First-principles data

W3VC4 [P-6m2, #187] by mBEEF (remark: doubtful: it includes the strain energy of another functional's geometry) → formation energy from the elements -0.10 eV per atom
γ-TiAl [P4/mmm] by hybrid DFT (HSE06) (remark: doubtful: it includes the strain energy of another functional's geometry) → formation energy from the elements -0.46 eV per atom; vs experiment: formation enthalpy -72.7 kJ/mol